According to PET-OMAD-S (machine-learned potential), TlSe (space group P63/mmc) (+1% biaxial strain in the (0001) plane) has a volume of 32.6 Å³/atom. When unstrained TlSe (I4/mcm) is measured, the volume is 28.02 Å³/atom (diffraction).